{"formula": "(110)-oriented silicon-III surface", "case": "7.0 Å film, hydrogen-capped", "lab value": "bulk Si (Ia-3): band gap = 0.03 eV (far-infrared transmission)", "xc": "HSE06", "calculated band gap E_g [eV]": 1.68}
{"formula": "(010)-oriented RbBr2Cl surface", "sg": "Cm", "case": "5.1 Å film", "xc": "HSE06", "IP [eV]": 7.49}
{"formula": "Nb2CrPt9", "sg": "P4/mmm", "case": "neutral Pt vacancy (site 2 of 4), 24-atom cell", "xc": "r2SCAN+rVV10", "density of states N(E) averaged over approximately E_F ± 0.4 eV [states/eV per atom]": 0.543, "spin polarisation of the electronic states near the Fermi level [%]": 30.73, "net spin magnetisation per cell [Bohr magnetons]": 8.311, "maximum local spin moment [Bohr magnetons]": 3.670}
{"formula": "MnMg3O4", "sg": "Cmmm", "case": "neutral Vac(Mn), 32-atom cell", "xc": "HSE06", "calculated largest E_g near the Fermi energy [eV]": 1.603, "calculated gap between the highest occupied and lowest unoccupied levels [eV]": 1.353, "net spin magnetisation per cell [Bohr magnetons]": 5, "maximum local spin moment [Bohr magnetons]": 4.543}